Computed values

DFT-r2SCAN run on Ta4W (space group R-3m), -1.5% uniaxial strain along [11-20] finished: volume = 17.5 Å³ per atom
PET-OMat-S (machine-learned potential) run on Pt (space group Fm-3m) finished: volume = 15.6 Å³ per atom [measured: volume = 15.09 Å³/atom (diffraction)]
TM run on monoclinic Cu₃Ag₂Ni (space group P2/m) (remark: doubtful: the cell isn't fully relaxed) finished: volume = 13.0 Å³ per atom
DFT (LDA) run on B2AsN (space group P-4m2) finished: volume = 9.3 Å³ per atom
r2SCAN+D3(BJ) run on monoclinic AlLiSe₂O₈ (space group C2/m) finished: volume = 11.2 Å³ per atom
DFT-HSE06 run on monoclinic Rb₃BAs₂ (space group C2/c) finished: volume = 35.3 Å³ per atom [measured: volume = 34.62 Å³/atom (diffraction)]
DFT (LDA) run on N3SO2F (space group Cc), at 1.5 GPa finished: volume = 12.0 Å³ per atom
HSE06+D3 run on alpha-As₂Te₃, biaxially strained by +2% in the (001) plane finished: volume = 29.2 Å³ per atom [measured: unstrained As2Te3 (C2/m): volume = 28.45 Å³/atom (diffraction)]
DFT (LDA) run on CaAgAs (space group P63mc) finished: volume = 20.3 Å³ per atom [measured: CaAgAs (P-62m): volume = 21.32 Å³/atom (diffraction)]
DFT-r2SCAN run on tetragonal PdKRb₂F₆ (space group I4/m) finished: volume = 17.9 Å³ per atom
GAM run on tetragonal AlCuPd₂ (space group I4/mmm) finished: volume = 14.3 Å³ per atom
SCAN run on Pt5SnP (space group P4/mmm) finished: volume = 15.4 Å³ per atom
MACE-MPA-0 (machine-learned potential) run on tetragonal Cd₂HgMg₂S₅ (space group I4̄m2), at 1.5 gigapascals finished: volume = 24.5 Å³ per atom
r2SCAN+D3(BJ) run on BeS (space group P4/nmm) finished: volume = 15.8 Å³ per atom
BEEF-vdW run on trigonal Sn₃Ti₂S₄Se₆ (space group P3m1) finished: volume = 26.1 Å³ per atom
AM05 run on tetragonal Sn₂AgMgSr (space group I4̄m2), uniaxial strain ε = -1.5% along [001] finished: volume = 25.8 Å³ per atom
DFT (LDA) run on tetragonal HgCs₂SiSe₄ (space group I4̄) finished: volume = 31.2 Å³ per atom
DFT-PBEsol run on TiTaNi2Si2 (space group Amm2) finished: volume = 13.4 Å³ per atom
DFT-PBEsol run on rhombohedral HgMg₃Se₄ (space group R3̄m) finished: volume = 21.1 Å³ per atom
DFT-r2SCAN run on WVGeSi3 (space group Cm) finished: volume = 13.4 Å³ per atom
DFT-r2SCAN run on tetragonal Bi₂LaO₄I (space group P4/mmm) finished: volume = 19.7 Å³ per atom [measured: volume = 19.32 Å³/atom (diffraction)]
DFT-PBEsol run on monoclinic Sc₃Cd₃Sb₃SeS₂ (space group Cm) finished: volume = 29.7 Å³ per atom
DFT-PBEsol run on rhombohedral Al₅N₂PAs₂ (space group R3m), at 2 gigapascals finished: volume = 16.6 Å³ per atom
PET-OMAD-S (machine-learned potential) run on rhombohedral RbCsS (space group R3̄m) finished: volume = 40.3 Å³ per atom